Computed values

formula  space group  system  functional  remark  result  measured
tetragonal Nb3Ta4  I4/mmm, #139  -  DFT-r2SCAN  without LO-TO splitting  highest zone-center phonon frequency 197 cm⁻¹  -
orthorhombic ordered Ba0.5Sr0.5O2  Cmmm, #65  under biaxial strain of +1% in the (100) plane  r2SCAN+D4  without LO-TO splitting  highest zone-center phonon frequency 921 cm⁻¹  -
orthorhombic Ga3P2As  Imm2, #44  -  DFT-PBEsol  -  bulk modulus 80 GPa  -
GdNiAs  P63/mmc  -  DFT-r2SCAN  -  lowest optical phonon at the zone centre (negative if imaginary) 86.48 cm⁻¹  -
triclinic CuGeF6  P-1, #2  -  r2SCAN-L  -  largest spin moment on one atom 0.779 μB  -
BaIrAs2  R-3m  -  DFT-PBEsol  without LO-TO splitting  highest zone-center phonon frequency 203 cm⁻¹  -
CdAl2O4  Pnma  -  HSE06+BSE  -  refractive index at 589 nm with excitons 2.010  -
orthorhombic NiIrMo2  Cmmm, #65  -  DFT (LDA)  -  density of states within about 0.2 eV of the Fermi level 0.832 states/eV per atom; mean Fermi velocity 3.930 10⁵ m/s  -
hexagonal lithium peroxide  -  uniaxial [11-20] strain of -1%  WC  -  volume 8 Å³ per atom  unstrained LiO (P63/mmc): volume 8.47 Å³/atom (diffraction)
orthorhombic ordered TaSi0.5Ge0.5  Cmmm, #65  -  DFT (LDA)  -  formation energy -0.2 eV per atom  -
3R-niobium diselenide  -  -  vdW-DF2  -  calculated band gap 0.0 eV  NbSe2 (P63/mmc): band gap 0 eV (a metal, no gap)
trigonal SnGeSiO6  P312, #149  -  r2SCAN+D3(BJ)-ATM  -  static dielectric constant 11  -